DFT results

compound  symmetry  system  functional  remark  result  experiment
layered perovskite Rb2MgF4  -  -  DFT-HSE06  -  computed smallest direct gap 8.782 eV  -
hexagonal titanium diboride  -  -  DFT-r2SCAN  -  density 4.519 g/cm³; mean distance to the nearest neighbour 1.956 Å; lattice constant a 3.025 Å; lattice constant c 3.222 Å; mean distance from Ti to its 12 nearest neighbours 2.376 Å  density 4.5 g/cm³ (pore-free), a = 3.03 Å (hexagonal)
In4Al3P6Bi  Cm, No. 8  -  DFT-r2SCAN  -  mean distance from the Bi site to its 4 nearest neighbours 2.749 Å  -
NbMo4  R-3m, No. 166  using the VMo4 cell parameters  PET-OMat-S (machine-learned potential)  without LO-TO splitting  top optical phonon 266 cm-1  -
CuIn4AlSe8  P-42m, No. 111  -  DFT-HSE06  -  computed band gap 1.33 eV  -
Cs3ReO4  I-42m, No. 121  -  r²SCAN+D3(BJ)  -  hole mass (harmonic mean over directions) 2.913 m_e  -
Ta2ZrN3  P63/mmc, No. 194  -  DFT-PBEsol  -  energy of formation -1.23 eV/atom  -
Rb2V2BrCl5  Amm2, No. 38  -  DFT-HSE06  not the ground state; doubtful: the run may have ended in a false, metastable or unconverged electronic or spin state  net moment 0.50 μB/atom  -
SnMoSe4  Cm, No. 8  -  rVV10  -  bulk modulus 36 GPa  -
SrMg2InZn  I4mm, No. 107  -  DFT (LDA)  -  energy of formation -0.26 eV/atom  -
SrCa2As2  P-3m1, No. 164  (0001) in-plane biaxial strain of +2.4%  DFT-r2SCAN  -  computed smallest direct gap 2.033 eV  -
CuGa2AsS2  I-4m2, No. 119  +1% uniaxial deformation along [100]  DFT-r2SCAN  -  energy relative to the unstrained cell 0.652 meV/atom; uniaxial stress, positive in tension 1.085 GPa  -
Rb2LuSbTe4  P2/m  -  SCAN  -  computed band gap 1.33 eV  -
Ir2RhCo2  Cmcm, No. 63  -  DFT-PBEsol  -  density 16.15 g/cm³; mean distance to the nearest neighbour 2.555 Å; lattice constant a 3.726 Å; lattice constant b 17.95 Å; lattice constant c 3.722 Å; mean distance from Rh to its 12 nearest neighbours 2.626 Å  -
Be2Zn2S3Se  Pm, No. 6  -  r²SCAN+D4  -  hole mass (harmonic mean over directions) 0.522 m_e  -
Ta2HfSi2C5  P3m1  -  r²SCAN+SOC  -  energy of formation -0.13 eV/atom  -
MgLu3O  Pm-3m, No. 221  -  DFT-PBEsol  -  density of states within about 0.2 eV of the Fermi level 0.454 states/eV per atom; shear modulus (Hill average) 56.65 GPa; Young's modulus (Hill average) 138.1 GPa; elastic constant C11 149.4 GPa; elastic constant C12 48.05 GPa; elastic constant C44 61.04 GPa  -
NbWVC3  Cm, No. 8  -  DFT-r2SCAN  -  mean distance from the V site to its 6 nearest neighbours 2.194 Å  -
PbGe7  Pmm2, No. 25  -  DFT-PBEsol  -  computed band gap 0.00 eV  -
CdAg2I4  I-42m, No. 121  -  DFT-HSE06  -  volume 39.9 Å³/atom  -
MgTlO6Cl  P312  -  MACE-MPA-0 (machine-learned potential)  -  volume 11.9 Å³/atom  -
Ba2SnTe3  P-3m1, No. 164  -  DFT-PBEsol  -  mean electron mass 0.24 m_e  -
ScTaAu8  P4/m  -  DFT-r2SCAN  -  density 17.14 g/cm³; mean distance to the nearest neighbour 2.849 Å; lattice constant a 6.553 Å; lattice constant c 4.065 Å; mean distance from Ta to its 12 nearest neighbours 2.882 Å; mean distance from Sc to its 12 nearest neighbours 2.912 Å  -
VRh  Pm-3m, No. 221  -  DFT-HSE06  -  volume 14.1 Å³/atom  VRh (P4/mmm): volume 13.58 Å³/atom (diffraction)